Calculated properties

Calculations on Lu3TaO7 (space group P21/c) with r2SCAN meta-GGA yield a mean atomic volume of 12.7 Å^3/atom.
Calculations on GaNb$_7$O$_{12}$ (space group P-1, #2) with r2SCAN meta-GGA yield a G-modulus of 70 GPa and a modulus of elasticity in tension of 183 GPa.
Calculations on Hf(CN2)2 (space group Pbcn) with r2SCAN meta-GGA yield an incompressibility of 57 GPa.
Calculations on Cd$_{10}$P$_2$O$_4$S$_9$F$_4$ (space group P1, #1) with r2SCAN+rVV10 yield a volumetric mass density of 4.55 g/cc, an E$_{hull}$ (compound itself excluded from the hull) of 35 meV/atom and a cohesive energy E$_c$ of 3.58 eV per atom.
With r2SCAN meta-GGA, we obtain for Pa5N7Te3 (space group P4/nmm) a net magnetic moment μ of 0.00 μ_B/atom.
Calculations on CaLu$_2$HfSe$_6$ (space group C2, #5) with HSE06 hybrid DFT yield a calculated E$_{gap}$ of 1.81 eV.
With r2SCANh, we obtain for Zn$_{16}$Sn$_{16}$As$_8$P$_{23}$N (space group P2, #3) an E$_{form}$ of -0.26 eV per atom.
Calculations on Sc$_{17}$Mo$_3$TcO$_{35}$F (space group P1, #1) with HSE06 hybrid DFT yield a calculated E$_{gap}$ of 1.66 eV.
With r2SCAN+rVV10, we obtain for Sb$_4$TeSe$_5$ (space group C2/m, #12) a net magnetic moment μ of 0.00 μ_B/atom.
Calculations on cubic Cr$_3$B$_7$O$_{13}$Br with r2SCAN+U yield an E$_{form}$ of -2.46 eV per atom.
Calculations on Pt$_{10}$As$_3$Te$_{17}$ (space group P-1, #2) with r2SCAN meta-GGA yield an E$_{form}$ of -0.40 eV per atom.
Calculations on V$_2$SiO$_4$ (space group Imma, #74) with r2SCAN meta-GGA yield a mean atomic volume of 10.0 Å^3/atom.
Calculations on TaWCN (space group P3m1, #156) with r2SCAN meta-GGA yield an E$_{form}$ of -0.67 eV per atom.
With r2SCAN meta-GGA, we obtain for Li$_2$TiN$_2$ (space group P-3m1, #164) a mean atomic volume of 8.7 Å^3/atom.
Calculations on Gd$_2$Hf$_2$O$_7$ (space group Fd-3m, #227) with a learned potential, on slabs that it relaxed and DFT didn't yield a Wulff-averaged surface energy from slabs optimized by a machine learning interatomic potential without DFT relaxation of 1.50 J/m^2, a percentage area of the dominant form in the equilibrium habit, from slabs optimised with a machine-learned interatomic potential and not DFT of 99 %, an equilibrium morphology flatness from MLFF-optimised slabs without DFT re-optimisation of 1, an elongation of the Wulff construction from slabs optimized with a machine learning interatomic potential but not with DFT of 1 and a Wulff particle sphericity Ψ (surface slabs relaxed by a machine-learning force field, not DFT) of 0.93.
Experiment gives CaCr2O4 (Pnma) a bulk modulus of 183 GPa (295 K, synchrotron X-ray diffraction to 16.2 GPa). Calculations on CaCr2O4 (space group Pnma) with r2SCAN+U yield an incompressibility of 194 GPa.
With r2SCAN meta-GGA, we obtain for TaMn6Si6 (space group P6/mmm) a maximum magnetic moment on an individual atom of 2.17 μB, a μ_0M_s of 0.00 T, a magnitude of the spin polarization at the Fermi level of 0.00 % and an energy of the lowest non-ferromagnetic order relative to the ferromagnetic state of -10 meV per magnetic atom.
With r2SCAN meta-GGA, we obtain for Ca$_3$La$_3$Os$_2$O$_{12}$ (space group P1, #1) a calculated E$_{gap}$ of 0.46 eV.
With derived from HSE06, and from the study of self-trapping (r2SCAN+rVV10, with the carrier's self-interaction removed), with any spin-orbit correction, we obtain for MgAl$_2$Se$_4$ (space group I-4, #82) a calculated separation of the self-trapped hole level from the CBM (any SOC correction included in the gap) of 2.59 eV.
With r2SCAN meta-GGA, we obtain for AlGe$_{14}$Si (space group F-43m, #216) a calculated E$_{gap}$ of 0.00 eV.
Calculations on Sr$_2$BiGaS$_5$ (space group Pnma, #62) with HSE06 hybrid DFT yield a calculated E$_{gap}$ of 2.96 eV.
With r2SCAN+rVV10, we obtain for Ba$_3$Cr$_4$P$_4$ (space group I4/mmm, #139) a G-modulus of 17 GPa and a modulus of elasticity in tension of 43 GPa.
With r2SCAN meta-GGA, we obtain for Zr$_3$TiO$_8$ (space group I-42m, #121) a mean atomic volume of 11.1 Å^3/atom.
Calculations on PbZnO$_2$ (space group P6$_3$mc, #186) with r2SCAN meta-GGA yield a volumetric mass density of 7.05 g/cc, an E$_{hull}$ (compound itself excluded from the hull) of 45 meV/atom and a cohesive energy E$_c$ of 3.89 eV per atom.
Calculations on ZrV$_2$O$_4$ (space group P3$_1$21, #152) with r2SCAN meta-GGA yield an E$_{form}$ of -2.76 eV per atom.
With r2SCAN meta-GGA, we obtain for MgCu4Sn-type PrMgNi$_4$ a G-modulus of 53 GPa and a modulus of elasticity in tension of 138 GPa.
With r2SCAN meta-GGA, we obtain for Cs$_2$GeSe$_3$ (space group C2/m, #12) a G-modulus of 6 GPa and a modulus of elasticity in tension of 15 GPa.
Calculations on CuGaCl4 (space group P-42c) with TASK yield a TASK-calculated energy separation between the lowest direct gap and the fundamental gap of 0.07 eV.
As measured, IrSi (Pnma) has a formation enthalpy of -128 kJ/mol (298 K). With r2SCAN meta-GGA, we obtain for IrSi (space group P2$_1$3, #198) an E$_{form}$ of -0.60 eV per atom.
Calculations on Ru2NbIn (space group Fm-3m) with r2SCAN meta-GGA yield a volumetric mass density of 10.68 g/cc, an E$_{hull}$ (compound itself excluded from the hull) of -92 meV/atom and a cohesive energy E$_c$ of 5.72 eV per atom.
With r2SCAN+D4, we obtain for Bi$_7$Te$_5$ (space group P-3m1, #164) an incompressibility of 34 GPa.
Calculations on interstitial H in Ca3Au2Ga9 (space group Immm) with r2SCAN meta-GGA yield a binding energy of a single interstitial H atom of -0.45 eV, an excess volume of the cell with one added H atom over the pristine cell of 10.1 Å^3 and a ΔM$_{tot}$ of the cell on adding one H atom of 0.00 μB.